{"compound": "B2 PtTi", "method": "DFT (PBEsol)", "unit-cell edge length a [Å]": 3.139, "volumetric mass density [g/cm³]": 13.05, "mean NN distance [Å]": 2.718, "experiment": "a = 3.192 Å (B2)"}
{"compound": "14H-SiC", "space_group": "P3m1", "system": "+1.6% uniaxial strain along [1-100]", "method": "DFT (r2SCAN)", "unit-cell edge length a [Å]": 3.113, "unit-cell edge length c [Å]": 35.19, "volumetric mass density [g/cm³]": 3.187, "mean NN distance [Å]": 1.889, "minimum distance from C to its nearest neighbors [Å]": 1.888, "longest C bond length in the first coordination shell [Å]": 1.904, "experiment": "unstrained SiC (6H, P63mc): density 3.21 g/cm³ (calculated from cell, X-ray); unstrained SiC (P3m1): a = 3.08, c = 35.277 Å (diffraction)"}
{"compound": "MgCd2ZnS4", "space_group": "Cm", "method": "DFT (PBEsol)", "unit-cell edge length a [Å]": 14.84, "length of lattice vector b [Å]": 4.005, "unit-cell edge length c [Å]": 6.953, "volumetric mass density [g/cm³]": 4.027, "mean NN distance [Å]": 2.406, "conventional-cell β [degrees]": 117.9}
{"compound": "Co6TiGe3Si3", "space_group": "P3m1", "system": "ε_biax = -1% in the (0001) plane", "method": "DFT (PBE)", "unit-cell edge length a [Å]": 4.902, "unit-cell edge length c [Å]": 7.617, "volumetric mass density [g/cm³]": 7.369, "mean NN distance [Å]": 2.395, "minimum distance from Si to its nearest neighbors [Å]": 2.353, "longest Si bond length in the first coordination shell [Å]": 2.530}
{"compound": "Al5Cd3", "space_group": "P2/m", "method": "DFT (r2SCAN)", "unit-cell edge length a [Å]": 4.862, "length of lattice vector b [Å]": 2.996, "unit-cell edge length c [Å]": 10.37, "volumetric mass density [g/cm³]": 5.203, "mean NN distance [Å]": 2.847, "conventional-cell β [degrees]": 93.88}
{"compound": "Mo4S5Se3", "space_group": "Pm", "system": "ε_biax = -1.6% in the (001) plane", "method": "PBE+D3(BJ)", "unit-cell edge length a [Å]": 5.440, "length of lattice vector b [Å]": 3.145, "unit-cell edge length c [Å]": 12.44, "volumetric mass density [g/cm³]": 6.094, "mean NN distance [Å]": 2.418, "minimum distance from Se to its nearest neighbors [Å]": 2.509}
{"compound": "LuTaO4", "space_group": "P-4m2", "system": "at 3 GPa", "method": "DFT (PBEsol)", "unit-cell edge length a [Å]": 3.514, "volumetric mass density [g/cm³]": 10.88, "minimum distance from O to its nearest neighbors [Å]": 2.011, "dilatation ΔV/V [%]": -1.454, "experiment": "LuTaO4 (phase not stated) at ambient pressure: density 9.75 g/cm³"}
{"compound": "SnHf5N6", "space_group": "C2/m", "method": "DFT (PBEsol)", "unit-cell edge length a [Å]": 5.629, "length of lattice vector b [Å]": 9.672, "unit-cell edge length c [Å]": 5.633, "volumetric mass density [g/cm³]": 12.57, "mean NN distance [Å]": 2.230, "conventional-cell β [degrees]": 109.3}
{"compound": "Eu4Au9Hg13", "space_group": "P-6m2", "method": "PBE+U", "unit-cell edge length a [Å]": 13.66, "unit-cell edge length c [Å]": 4.036}
{"compound": "NbTaK2O6", "space_group": "R3m", "method": "DFT (PBE)", "unit-cell edge length a [Å]": 5.715, "unit-cell edge length c [Å]": 14.04, "volumetric mass density [g/cm³]": 5.621, "mean NN distance [Å]": 2.099, "minimum distance from O to its nearest neighbors [Å]": 1.923, "longest O bond length in the first coordination shell [Å]": 2.127}
{"compound": "GaIn3Te2Se2", "space_group": "P3m1", "system": "ε_biax = +2% in the (0001) plane", "method": "PBE+D3(BJ)", "unit-cell edge length a [Å]": 4.212, "unit-cell edge length c [Å]": 16.46, "volumetric mass density [g/cm³]": 5.431, "mean NN distance [Å]": 2.702, "minimum distance from Ga to its nearest neighbors [Å]": 2.623, "longest Ga bond length in the first coordination shell [Å]": 2.719}
{"compound": "BiSb3Se4Te2", "space_group": "Pm", "system": "ε_biax = +2.4% in the (001) plane", "method": "PBE+D3(BJ)", "unit-cell edge length a [Å]": 7.352, "length of lattice vector b [Å]": 4.234, "unit-cell edge length c [Å]": 9.626, "volumetric mass density [g/cm³]": 6.561, "mean NN distance [Å]": 2.869, "minimum distance from Bi to its nearest neighbors [Å]": 2.922}